Calculated properties

## tetrairon nitride (P312, trigonal)
PBEsol results
volume: 10 Å³/atom
measured: Fe4N (P-43m): volume 10.89 Å³/atom (diffraction)

## CaLa2IrO6 (P21/m, monoclinic)
r2SCAN+rVV10 results
volume: 15 Å³/atom

## Zr4MnSi (P4/mcc, tetragonal)
r2SCAN results
volume: 20 Å³/atom

## AuScGeO5 (Cc, monoclinic)
r2SCAN results
volume: 11 Å³/atom